Simulation summary

Calculations on ordered MoGe0.5Si1.5 (Amm2, orthorhombic) with PBEsol (remark: without LO-TO splitting) yield a highest Γ-point phonon frequency of 409 cm⁻¹.
With PET-OMat-S (machine-learned potential), we obtain for Al3BP3Sb (P3m1, trigonal) (under 4 GPa) (remark: without LO-TO splitting) a highest Γ-point phonon frequency of 563 cm⁻¹.
Calculations on SnGeSi6 (P-42m) (+2.4% biaxial strain in the (001) plane) with r2SCAN (remark: without LO-TO splitting) yield a highest Γ-point phonon frequency of 455 cm⁻¹.
With PET-OMat-S (machine-learned potential), we obtain for Hf2Mn (I4/mmm, tetragonal) (same cell size and shape as Ta2Mn) (remark: without LO-TO splitting) a highest Γ-point phonon frequency of 224 cm⁻¹.
Calculations on ordered GeS1.5Se0.5 (P-3m1, trigonal) with r²SCAN+D3(BJ) (remark: without LO-TO splitting) yield a highest Γ-point phonon frequency of 381 cm⁻¹.
As measured, LiO (P63/mmc) has a highest zone-centre phonon of 788 cm⁻¹ (powder, Raman). Calculations on lithium peroxide (C2/m, monoclinic) with r2SCAN (remark: without LO-TO splitting) yield a highest Γ-point phonon frequency of 879 cm⁻¹.
Calculations on YSc2InN4 (P4/mmm) (+2% biaxial strain in the (001) plane) with PBEsol (remark: without LO-TO splitting) yield a highest Γ-point phonon frequency of 541 cm⁻¹.
With PBEsol, we obtain for O6Sc2SnZn (R3, rhombohedral) (+2% [0001] uniaxial strain) (remark: without LO-TO splitting) a highest Γ-point phonon frequency of 629 cm⁻¹.
Calculations on beta-Cu3Ti (-1.5% [100] uniaxial strain) with EAM (force field) (remark: without LO-TO splitting) yield a highest Γ-point phonon frequency of 296 cm⁻¹.
With r2SCAN, we obtain for ordered Mg0.25Cd0.75S0.5Te0.5 (Cm, monoclinic) (remark: without LO-TO splitting) a highest Γ-point phonon frequency of 332 cm⁻¹.
With PBEsol, we obtain for Ag2Ga2S3Te (C2) (-3% biaxial strain in the (001) plane) (remark: without LO-TO splitting) a highest Γ-point phonon frequency of 354 cm⁻¹.
With SevenNet-l3i5 (machine-learned potential), we obtain for AgF2Rb (R-3m, rhombohedral) (remark: without LO-TO splitting) a highest Γ-point phonon frequency of 458 cm⁻¹.
With r2SCAN, we obtain for Zn3CdO2S2 (C2) (+3% biaxial strain in the (001) plane, other dimensions held) (remark: without LO-TO splitting) a highest Γ-point phonon frequency of 424 cm⁻¹.
With r2SCAN, we obtain for C4GeMoW2 (P3m1, trigonal) (under biaxial strain of -0.5% in the (11-20) plane) (remark: without LO-TO splitting) a highest Γ-point phonon frequency of 729 cm⁻¹.
Calculations on Ag2RuSc3 (P4/mmm, tetragonal) (-1% [001] uniaxial strain) with HSE06 (remark: without LO-TO splitting) yield a highest Γ-point phonon frequency of 311 cm⁻¹.
With PBEsol, we obtain for AuTa (P4/nmm, tetragonal) (remark: without LO-TO splitting) a highest Γ-point phonon frequency of 148 cm⁻¹.
With rev-vdW-DF2, we obtain for HfSn2S4Se2 (P-3m1) (remark: without LO-TO splitting) a highest Γ-point phonon frequency of 322 cm⁻¹.
With r2SCAN, we obtain for Sc2AlIn (Fm-3m) (remark: without LO-TO splitting) a highest Γ-point phonon frequency of 252 cm⁻¹.
With PBEsol, we obtain for ordered Cd0.5Hg0.5Se (R3m, rhombohedral) (remark: without LO-TO splitting) a highest Γ-point phonon frequency of 185 cm⁻¹.
Calculations on barium zincate (P3121, trigonal) (-3% strain along the [1-100] axis, no transverse cell relaxation) with PET-MAD-S 1.6 (machine-learned potential) (remark: without LO-TO splitting) yield a highest Γ-point phonon frequency of 670 cm⁻¹.
With PBEsol, we obtain for CuMg3Zn2 (Amm2, orthorhombic) (same cell size and shape as AgMg3Zn2) (remark: without LO-TO splitting) a highest Γ-point phonon frequency of 301 cm⁻¹.
Calculations on cubic perovskite CsYbCl3 (Pm-3m) (+2.4% uniaxial strain along [110]) with PBEsol (remark: without LO-TO splitting) yield a highest Γ-point phonon frequency of 244 cm⁻¹.
Calculations on CuIrNi (I4mm, tetragonal) (same cell size and shape as CoNiCu) with HSE06 (remark: without LO-TO splitting) yield a highest Γ-point phonon frequency of 287 cm⁻¹.
Calculations on BrS (Aea2, orthorhombic) (under 2 GPa) with LDA (remark: doubtful: it relaxed to a cell whose proportions differ from the given one's by over 8%; without LO-TO splitting) yield a highest Γ-point phonon frequency of 555 cm⁻¹.
With PBEsol, we obtain for Al2PtRu (P4/mmm, tetragonal) (remark: without LO-TO splitting) a highest Γ-point phonon frequency of 337 cm⁻¹.
Calculations on Cl2FOP (P21/c, monoclinic) (under 6 GPa) with rVV10 (remark: without LO-TO splitting) yield a highest Γ-point phonon frequency of 1267 cm⁻¹.
Calculations on HfPtRu4 (F-43m, cubic) with PBEsol (remark: without LO-TO splitting) yield a highest Γ-point phonon frequency of 330 cm⁻¹.
Calculations on B4Nb3 (Immm, orthorhombic) (under biaxial strain of -1.6% in the (100) plane) with MACE-MPA-0 (machine-learned potential) (remark: without LO-TO splitting) yield a highest Γ-point phonon frequency of 785 cm⁻¹.
Calculations on As3LiSi2 (Imm2, orthorhombic) (same cell size and shape as LiSi2P3) with r2SCAN (remark: without LO-TO splitting) yield a highest Γ-point phonon frequency of 515 cm⁻¹.
With SOGGA11, we obtain for Mg2TaIn (P4/mmm) (remark: without LO-TO splitting) a highest Γ-point phonon frequency of 273 cm⁻¹.
Calculations on Mo2RhTi2 (I4/mmm, tetragonal) with PBEsol (remark: without LO-TO splitting) yield a highest Γ-point phonon frequency of 310 cm⁻¹.
Calculations on Ba4SeTe3 (Pmmm) (-2.4% biaxial strain in the (001) plane, other dimensions held) with r2SCAN (remark: without LO-TO splitting) yield a highest Γ-point phonon frequency of 127 cm⁻¹.